DFT results

Task: estimate the HSE06@PBE result for the (010) surface plane of ordered In0.5Al0.5P in Pmc2_1, no. 26 (13.8-Å-thick slab) (remark: doubtful: the step to a band edge, which was taken from another method's bands, may not hold here).
Answer: ionization potential 5.78 eV

Task: estimate the GGA-PBEsol result for In substituting for Ge in a sheet of GeS2 (25% In).
Answer: work function 5.98 eV

Task: estimate the r²SCAN result for HfPtSSe3 in Cm, no. 8.
Answer: hole mass (harmonic mean over directions) 0.542 m_e

Task: estimate the GGA-PBE result for a (100)-oriented film of ordered W0.5Mo0.5Si2 (t_film ≈ 8 Å, surface ∥ parent {001}_tet, Ge replacing the outermost Si).
Answer: mean distance to the nearest neighbour 2.623 Å, height between the outermost atoms 6.785 Å and distance from a replaced site to the nearest atom of the rest of the film 2.705 Å

Q: What does RPBE give for the (0001) surface plane of Mn3Sn in P6_3/mmc, no. 194 (8.5-Å-thick slab)?
A: The work function is 4.07 eV.

Q: What does PBE+D3 give for the (001) surface of high-temperature clinoenstatite (MgSiO3) in C2/c (9.8 Å film)?
A: The electron affinity is 2.97 eV.

Task: estimate the r²SCAN result for a neutral He interstitial in gray As in R-3m (32-atom cell, from the pure elements) (remark: doubtful: it includes the strain energy of another functional's geometry).
Answer: formation energy 1.54 eV

Task: estimate the r2SCAN+rVV10 result for a two-dimensional structure of BN in P-6m2, no. 187 (thickness of 4 layers).
Answer: cleavage energy 0.42 J/m²

Q: What does GGA-PBE give for Ta substituting for Ti in TiNbC2 in R-3m (1 in 7)?
A: The density of states within about 0.4 eV of the Fermi level is 0.325 states/eV per atom.

Task: estimate the LDA result for ordered Sn0.5Ge0.5 in P6_3/mmc, no. 194.
Answer: formation energy 0.15 eV per atom

Q: What does GGA-PBE give for K3Pb in Pm-3m, no. 221?
A: The volume is 47.3 Å³ per atom.

Q: What does GGA-PBE give for ordered Sc0.5Al0.5N in Pmmn, no. 59 (remark: doubtful)?
A: The mean electronic relative permittivity is 7.941.

Q: What does HSE06@PBE give for a sheet of AgNO2 in Imm2 (5 layers)?
A: The theoretical band gap is 2.44 eV.

Q: What does GGA-PBE give for ordered BaZr0.5Ti0.5O3 in P4/mmm, no. 123?
A: The theoretical band gap is 2.23 eV.
In the lab, BaZr0.5Ti0.5O3 (alloy, Pm-3m) shows a band gap of 3.3 eV (diffuse reflectance).

Task: estimate the HSE result for the (10-10) surface of wurtzite InSb in P63mc (4.0 Å film).
Answer: ionization potential 5.24 eV
Measurements on InSb (F-43m) find an ionisation energy of 4.77 eV (photothreshold).

Task: estimate the PBE+D3(BJ) result for Mg3PSb in Cmme.
Answer: density of states within about 0.4 eV of the Fermi level 0.219 states/eV per atom